Computed values

Crystal  Symmetry  Case  Functional  Remark  Result  experiment
rhombohedral Mg3Al2Se6  #166  temperature: 300  Boltzmann equation in r²SCAN+rVV10  -  mean lattice thermal conductivity in r2SCAN with dispersion forces at 300 K 4.98 W/(m K); mean width of the phonons, as a share of their frequency, at 300 K by the Boltzmann equation in r2SCAN 2.04 %; share of the lattice thermal conductivity that is tunnelling between modes at 300 K by the Boltzmann equation in r2SCAN 3.42 %  -
tetragonal Ag2HgSnTe4  #82  temperature: 300  Boltzmann equation in r²SCAN+rVV10  without scattering by electrons  mean lattice thermal conductivity in r2SCAN with dispersion forces at 300 K 0.573 W/(m K); lattice thermal conductivity in its worst direction at 300 K by the Boltzmann equation in r2SCAN 0.54 W/(m K); ratio of the best direction's lattice thermal conductivity to the worst's at 300 K by the Boltzmann equation in r2SCAN 1.08  -
triclinic CaAs2P  #2  temperature: 300  Boltzmann equation in r²SCAN+rVV10  without scattering by electrons  mean lattice thermal conductivity in r2SCAN with dispersion forces at 300 K 3.4 W/(m K); lattice thermal conductivity in its worst direction at 300 K by the Boltzmann equation in r2SCAN 2.49 W/(m K); ratio of the best direction's lattice thermal conductivity to the worst's at 300 K by the Boltzmann equation in r2SCAN 1.64  -
orthorhombic Cd2ZnSe2S  #44  temperature: 300  Boltzmann equation in r²SCAN+rVV10  -  mean lattice thermal conductivity in r2SCAN with dispersion forces at 300 K 5.73 W/(m K); lattice thermal conductivity in its worst direction at 300 K by the Boltzmann equation in r2SCAN 5.28 W/(m K); ratio of the best direction's lattice thermal conductivity to the worst's at 300 K by the Boltzmann equation in r2SCAN 1.16; mean width of the phonons, as a share of their frequency, at 300 K by the Boltzmann equation in r2SCAN 2.34 %; share of the lattice thermal conductivity that is tunnelling between modes at 300 K by the Boltzmann equation in r2SCAN 1.64 %  -
MgO  Fm-3m  temperature: 300  Boltzmann equation in r²SCAN+rVV10  -  mean lattice thermal conductivity in r2SCAN with dispersion forces at 300 K 62.7 W/(m K); lattice thermal conductivity in its worst direction at 300 K by the Boltzmann equation in r2SCAN 62.68 W/(m K); ratio of the best direction's lattice thermal conductivity to the worst's at 300 K by the Boltzmann equation in r2SCAN 1.00; mean width of the phonons, as a share of their frequency, at 300 K by the Boltzmann equation in r2SCAN 0.66 %; share of the lattice thermal conductivity that is tunnelling between modes at 300 K by the Boltzmann equation in r2SCAN 0.35 %  thermal conductivity = 53 W/(m K) (300 K, time-domain thermoreflectance)
rhombohedral InGeTe3  #148  temperature: 300  Boltzmann equation in r²SCAN+rVV10  -  mean lattice thermal conductivity in r2SCAN with dispersion forces at 300 K 1.8 W/(m K); lattice thermal conductivity in its worst direction at 300 K by the Boltzmann equation in r2SCAN 0.72 W/(m K); ratio of the best direction's lattice thermal conductivity to the worst's at 300 K by the Boltzmann equation in r2SCAN 3.20; mean width of the phonons, as a share of their frequency, at 300 K by the Boltzmann equation in r2SCAN 2.60 %; share of the lattice thermal conductivity that is tunnelling between modes at 300 K by the Boltzmann equation in r2SCAN 6.00 %  thermal conductivity = 0.75 W/(m K) (polycrystal, 95% dense, 295 K, laser flash)
tetragonal ordered Ga0.5Al0.5Sb  #122  temperature: 300  Boltzmann equation in r²SCAN+rVV10  -  mean lattice thermal conductivity in r2SCAN with dispersion forces at 300 K 42.11 W/(m K); lattice thermal conductivity in its worst direction at 300 K by the Boltzmann equation in r2SCAN 40.07 W/(m K); ratio of the best direction's lattice thermal conductivity to the worst's at 300 K by the Boltzmann equation in r2SCAN 1.08; mean width of the phonons, as a share of their frequency, at 300 K by the Boltzmann equation in r2SCAN 0.43 %; share of the lattice thermal conductivity that is tunnelling between modes at 300 K by the Boltzmann equation in r2SCAN 0.36 %  -
tetragonal ordered Mg0.8Cd0.2Te  #82  temperature: 300  Boltzmann equation in r²SCAN+rVV10  -  mean lattice thermal conductivity in r2SCAN with dispersion forces at 300 K 5.81 W/(m K); lattice thermal conductivity in its worst direction at 300 K by the Boltzmann equation in r2SCAN 5.50 W/(m K); ratio of the best direction's lattice thermal conductivity to the worst's at 300 K by the Boltzmann equation in r2SCAN 1.08; mean width of the phonons, as a share of their frequency, at 300 K by the Boltzmann equation in r2SCAN 1.10 %; share of the lattice thermal conductivity that is tunnelling between modes at 300 K by the Boltzmann equation in r2SCAN 1.00 %  -